Simulation summary

Formula & Space group & Case & Functional & Remark & Volume [Å³ per atom] & measured \\
\hline
MgTa2O6 & P42/mnm & +1.5% uniaxial strain along [110] & r²SCAN+SOC & - & 11.5 & unstrained MgTa2O6 (P42/mnm): volume = 11.38 Å³/atom (diffraction) \\
AgAuPbO2 & C2/c & - & DFT-LDA & doubtful: it relaxed to a cell whose proportions differ from the given one's by over 8% & 16.2 & - \\
CdInAsTe & R3m & - & r2SCAN meta-GGA & - & 31.7 & - \\
wurtzite indium(III) arsenide & #186 & +3% uniaxial strain along [0001] & PET-MAD-S 1.6 (machine-learned potential) & - & 28.9 & unstrained InAs (F-43m): volume = 27.79 Å³/atom (diffraction) \\
Li2CaPbCl6 & R3 & -1.5% uniaxial strain along [0001] & r2SCAN meta-GGA & - & 23.7 & - \\
Co2NiCuAl4 & #25 & - & HISS & - & 11.6 & - \\
matlockite-type BaFBr & #129 & - & PET-MAD-S 1.6 (machine-learned potential) & - & 25.5 & volume = 25.20 Å³/atom (diffraction) \\
PbHg4S5 & I4/mmm & at 1 GPa & DFT (PBEsol) & - & 21.1 & - \\
SrPd5Ga2 & #71 & +2.4% biaxial strain in the (100) plane & HSE06 hybrid DFT & - & 18.4 & - \\
Zr2AgAuHg4 & #38 & - & DFT (PBEsol) & - & 19.7 & - \\
CoAuCuSn3 & #164 & - & r2SCAN meta-GGA & - & 19.1 & - \\
Ge7Se6Te & #12 & - & r2SCAN meta-GGA & - & 22.8 & - \\
C4H9PO4Se & #7 & at 4 GPa & rVV10 & - & 9.0 & - \\
hexagonal La2O2S & P-3m1 & -2% uniaxial strain along [1-100] & CHGNet 0.3.0 (machine-learned potential) & - & 19.8 & unstrained La2O2S (P-3m1): volume = 19.70 Å³/atom (diffraction) \\
Mg2CdZnTe4 & #8 & - & r2SCAN meta-GGA & - & 32.7 & - \\
TiNbMn4 & #164 & - & SevenNet-0 (machine-learned potential) & - & 13.0 & - \\
Ti3Se4 & #12 & - & PET-OMat-S (machine-learned potential) & - & 19.8 & - \\
CaAgSb & #62 & +1% biaxial strain in the (001) plane & r2SCAN meta-GGA & - & 25.3 & unstrained CaAgSb (Pnma): volume = 24.75 Å³/atom (diffraction) \\
Cr6AgSe8 & #148 & - & HSE06 hybrid DFT & - & 18.3 & - \\
ordered Mg0.25Zn0.75Se & #215 & - & HSE06 hybrid DFT & - & 24.0 & - \\
PbCdSn2S4 & #10 & - & DFT (PBEsol) & - & 23.2 & - \\
Sc4In3Se & Cmmm & - & r2SCAN meta-GGA & - & 23.9 & - \\
XeC2O4F2 & #12 & at 6 GPa & r²SCAN+D3(BJ) & - & 13.0 & - \\
Mn2RuAuSb2 & #115 & - & r2SCAN meta-GGA & - & 20.2 & - \\
NbCr3C4 & #221 & -2% biaxial strain in the (001) plane & PET-OMat-S (machine-learned potential) & - & 9.2 & - \\
Ni4IrCu2 & C2/m & - & HSE06 hybrid DFT & - & 11.4 & - \\
AgSb2Te4 & #166 & - & SCAN+rVV10 & - & 29.1 & - \\
LaPtSbO6 & P-31c & - & BEEF-vdW & - & 14.4 & - \\
KZnAs & #194 & - & HSE06 hybrid DFT & - & 26.9 & volume = 26.43 Å³/atom (diffraction) \\
Co4Ni & #71 & -1% biaxial strain in the (100) plane & EAM (force field) & - & 11.5 & - \\
Sn5SiGe6 & P3m1 & -1% biaxial strain in the (0001) plane & r2SCAN meta-GGA & - & 27.1 & - \\
Li3TeS3F & #160 & - & r2SCAN meta-GGA & - & 20.4 & - \\